{"compound": "PbPr2Sc2O7", "space_group": "I4/mmm", "system": "at 2 GPa", "method": "DFT-PBEsol", "density of states within about 0.4 eV of the Fermi level [states/eV per atom]": 0.982, "spin polarisation near the Fermi level [%]": 97.59, "largest spin moment on one atom [μB]": 1.870}
{"compound": "Sr2NaO2I", "space_group": "R-3m", "system": "on the lattice of Sr2AgO2I", "method": "HSEsol", "calculated smallest direct gap [eV]": 2.615}
{"compound": "Pb2SiC", "space_group": "R3m", "system": "at 1.5 GPa", "method": "DFT-r2SCAN", "volume [Å³/atom]": 21.2}
{"compound": "Mg4TiSnO8", "space_group": "P-1", "system": "-1% biaxial strain in the (001) plane", "method": "DFT-r2SCAN", "energy relative to the unstrained cell [meV/atom]": 2.323, "mean in-plane stress, positive in tension [GPa]": -2.832}
{"compound": "Li2HgGeS2Se2", "space_group": "Fmm2", "system": "-2% biaxial strain in the (001) plane", "method": "SCAN+rVV10", "mean electron mass [m_e]": 0.19}
{"compound": "Ca3NbAu4", "space_group": "P4/mmm", "method": "DFT-PBEsol", "density [g/cm³]": 9.819, "mean distance to the nearest neighbour [Å]": 2.978, "lattice constant a [Å]": 3.408, "lattice constant c [Å]": 14.58, "mean distance from the Ca site to its 12 nearest neighbours [Å]": 3.193}
{"compound": "Mo3Pt2Cu3", "space_group": "R32", "method": "vdW-DF2", "density of states within about 0.2 eV of the Fermi level [states/eV per atom]": 0.573}
{"compound": "MgZrSe2", "space_group": "P63/mmc", "method": "MACE-MPA-0+D3(BJ) (machine-learned potential)", "remark": "without LO-TO splitting", "top optical phonon [cm-1]": 245}
{"compound": "CaMgPH", "space_group": "R-3m", "system": "+1% biaxial strain in the (0001) plane", "method": "HLE17", "mean electron mass [m_e]": 0.58}
{"compound": "Na2InH5", "space_group": "P4/mmm", "method": "r2SCAN0", "calculated band gap [eV]": 2.40}
{"compound": "LuInSn2", "space_group": "P4/nmm", "method": "DFT-HSE06", "calculated band gap [eV]": 0.00}
{"compound": "VCoSi", "space_group": "Pnma", "system": "+3% biaxial strain in the (010) plane", "method": "r2SCAN-L", "calculated band gap [eV]": 0.00}
{"compound": "Ba2Li6In", "space_group": "P-3m1", "method": "PET-OMat-S (machine-learned potential)", "energy of formation [eV/atom]": -0.10}
{"compound": "CaF2", "space_group": "P63/mmc", "system": "at 8 GPa", "observed": "CaF2 (Fm-3m) at ambient pressure: smallest direct gap = 12.1 eV (far-UV reflectance)", "method": "DFT-HSE06", "calculated smallest direct gap [eV]": 8.649}
{"compound": "Ta2CrRu", "space_group": "P4/mmm", "method": "HISS", "bulk modulus [GPa]": 276}
{"compound": "Si4CSn2Ge", "space_group": "P1", "system": "Cm order with 100% unlike pairs", "method": "DFT-r2SCAN", "lattice constant a [Å]": 3.884, "lattice constant b [Å]": 6.636, "lattice constant c [Å]": 6.842, "density [g/cm³]": 4.332, "mean distance to the nearest neighbour [Å]": 2.251}